Computed values

hexagonal KBaP in P-62m, hexagonal; r²SCAN; formation energy: -0.8 eV/atom
hexagonal Mg2Fe3Ga in P6_3/mmc, hexagonal; r²SCAN; formation energy: 0.0 eV/atom
NdCr4Al8 in I4/mmm; r²SCAN; formation energy: -0.3 eV/atom
Hf4TaOs5 in P4/mmm; r²SCAN; formation energy: -0.7 eV/atom
orthorhombic La3SiSb in Cmmm, orthorhombic; r²SCAN+rVV10; formation energy: -1.0 eV/atom
Ac3CoO6 in Cmc21; r²SCAN; formation energy: -3.0 eV/atom
triclinic FeP4O11 in P-1, triclinic; r²SCAN+U; formation energy: -2.3 eV/atom
orthorhombic F in Cmce, orthorhombic; r²SCAN+rVV10; formation energy: -0.1 eV/atom
Tl4HfTe4 in R-3; r²SCAN+rVV10; formation energy: -0.6 eV/atom
rhombohedral ScAl2CON in R-3m, rhombohedral; r²SCAN; formation energy: -1.8 eV/atom
orthorhombic LiNiSn in Pnma, orthorhombic; r²SCAN; formation energy: -0.3 eV/atom
orthorhombic RbGe3As3 in Pnma, orthorhombic; r²SCAN+rVV10; formation energy: -0.3 eV/atom
monoclinic Y2P4O13 in C2/c, monoclinic; r²SCAN; formation energy: -2.9 eV/atom
monoclinic AlTa3O9 in C2/c, monoclinic; r²SCAN; formation energy: -2.9 eV/atom
orthorhombic CaNi4P3 in Pnma, orthorhombic; r²SCAN; formation energy: -0.7 eV/atom
orthorhombic TlAgS in Pnma, orthorhombic; HSE06+D3; formation energy: -0.2 eV/atom [experiment: formation enthalpy = -72.91 kJ/mol (298 K, EMF)]
tetragonal SrN2 in I4/mmm, tetragonal; r²SCAN; formation energy: -0.7 eV/atom
BaUS3 in Pnma; r²SCAN; formation energy: -2.1 eV/atom
cubic Cu2Te; r²SCAN; formation energy: 0.1 eV/atom [experiment: Cu2Te (phase not stated): formation enthalpy = -10 kcal/mol (298 K)]
HfZnAl in Imma; r²SCAN; formation energy: -0.4 eV/atom
monoclinic ordered PbZr0.75Ti0.25O3 in Pm, monoclinic; r²SCAN; formation energy: -2.7 eV/atom
monoclinic GeSiON2 in Cm, monoclinic; r²SCAN; formation energy: -1.2 eV/atom
rocksalt SnS in Fm-3m, cubic; r²SCAN; formation energy: -0.4 eV/atom [experiment: SnS (Pnma): formation enthalpy = -100 kJ/mol (298 K)]
GaZrNbO6 in P42nm; r²SCAN; formation energy: -2.9 eV/atom